DFT (r2SCAN) run on Ag2GeS3 [Cc] finished: V/N = 22.2 A^3/atom [expt.: Ag2GeS3 (Cmc21): volume 22.06 Å³/atom (diffraction)]
SevenNet-0 (machine-learned potential) run on LiCuCl2 [R-3m] finished: V/N = 16.7 A^3/atom
PW91 run on In2Al3Sb5 [R3m] finished: V/N = 32.6 A^3/atom
SCAN run on Ga4SbN3 [P-43m] finished: V/N = 15.1 A^3/atom
DFT (r2SCAN) run on calcite-type InBO3 [R-3c], -1.5% biaxial strain in the (10-10) plane finished: V/N = 10.3 A^3/atom [expt.: unstrained InBO3 (R-3c): volume 10.36 Å³/atom (296 K, diffraction)]
DFT (r2SCAN) run on 4H-Ge finished: V/N = 22.9 A^3/atom [expt.: Ge (Fd-3m): volume 22.63 Å³/atom (diffraction)]
MACE-MPA-0 (machine-learned potential) run on SrPbZr2O6 [Pmm2] finished: V/N = 15.1 A^3/atom
MACE-MPA-0+D3(BJ) (machine-learned potential) run on Al2S3 [Cc] finished: V/N = 21.2 A^3/atom